{"compound": "(010) TaLaBa₂O₆ surface", "space_group": "C2/m", "system": "6.1 Å thin film", "method": "PBE", "electron affinity [eV]": 2.4}
{"compound": "(100) tetragonal lanthanum vanadate surface", "system": "7.5 Å thin film", "method": "PBEsol", "electron affinity [eV]": 3.9}
{"compound": "SrF₂ (strontium fluoride)", "system": "(110) film, thickness ≈ 8 Å, Ba substituted for the outermost Sr", "method": "PBE", "electron affinity [eV]": 0.8}
{"compound": "(100) Al₃PAs₂ surface", "space_group": "I4̄m2", "system": "10.0 Å thin film", "method": "HSE06@PBE", "electron affinity [eV]": 4.3}
{"compound": "GeTe (germanium telluride)", "system": "sheet", "method": "PBEsol", "electron affinity [eV]": 3.5}
{"compound": "ordered SnS₁.₂₅Se₀.₇₅", "space_group": "Pm", "system": "sheet, 2 monolayers", "method": "LDA", "remark": "doubtful", "electron affinity [eV]": 5.5}
{"compound": "(112̄0) HfAlN₂F surface", "space_group": "P6̄m2", "system": "8.3 Å thin film", "method": "PBE0@PBE", "electron affinity [eV]": 2.7}
{"compound": "(112̄0) ordered Cd₀.₅Hg₀.₅S surface", "space_group": "R3m", "system": "4.2 Å thin film", "method": "PBE0@PBE", "electron affinity [eV]": 3.6}
{"compound": "2H-WS2", "space_group": "P63/mmc", "system": "sheet, 1 layer", "method": "rev-vdW-DF2", "electron affinity [eV]": 4.0, "measured": "WS2 (R3m): electron affinity = 3.62 eV (film, 1 layer, inverse photoemission with UPS)"}
{"compound": "(010) ordered Al₀.₅Ga₀.₅As surface", "space_group": "Cm", "system": "4.0 Å thin film", "method": "PBE+D3(BJ)", "electron affinity [eV]": 3.6}
{"compound": "(010) orthorhombic cesium lead bromide surface", "system": "9.1 Å thin film", "method": "HSE06", "electron affinity [eV]": 2.4}
{"compound": "GeSe₂ (germanium diselenide)", "space_group": "Fdd2", "system": "(100) surface, 12.7 Å thin film", "method": "PBEsol", "electron affinity [eV]": 4.3}
{"compound": "Ga5P2As2Sb", "space_group": "R3m", "system": "(11-20) surface, 8.1 Å film", "method": "PBE", "electron affinity [eV]": 4.0}
{"compound": "(100) GaIn₄PAs₄ surface", "space_group": "I4̄m2", "system": "6.3 Å thin film", "method": "PBEsol", "electron affinity [eV]": 4.7}
{"compound": "rhombohedral bismuth triiodide", "space_group": "R3̄", "system": "sheet, 2 monolayers", "method": "r²SCAN+D3(BJ)", "electron affinity [eV]": 3.9}
{"compound": "(112̄0) ordered MgSe₀.₂₅Te₀.₇₅ surface", "space_group": "P3m1", "system": "11.3 Å thin film", "method": "PBEsol", "electron affinity [eV]": 3.5}
{"compound": "SnSiO4", "space_group": "Cmmm", "system": "(010) surface, 12.9 Å film", "method": "WC", "electron affinity [eV]": 6.2}
{"compound": "(100) orthorhombic barium hydride surface", "system": "16.6 Å thin film", "method": "PBEsol", "electron affinity [eV]": 2.1}
{"compound": "HfSiO4", "space_group": "I41/amd", "system": "(110) surface, 9.3 Å film", "method": "PBEsol", "electron affinity [eV]": 3.4}
{"compound": "(0001) α-bismuth surface", "system": "3.9 Å thin film", "method": "LDA", "electron affinity [eV]": 4.3}
{"compound": "GeBrI", "space_group": "P3m1", "system": "sheet, 1-layer slab", "method": "LDA", "remark": "doubtful", "electron affinity [eV]": 3.8}
{"compound": "ZnSnS₂", "space_group": "R3m", "system": "sheet, 2 monolayers", "method": "LDA", "remark": "doubtful", "electron affinity [eV]": 4.6}
{"compound": "Ta₂O₅ (tantala)", "space_group": "Cmmm", "system": "(010) surface, 19.5 Å thin film", "method": "PBE", "electron affinity [eV]": 4.8, "measured": "Ta2O5 (phase not stated): electron affinity = 3.3 eV"}
{"compound": "YTaO₄ (yttrium tantalate)", "space_group": "I4̄m2", "system": "(100) surface, 8.0 Å thin film", "method": "PBE", "electron affinity [eV]": 3.0}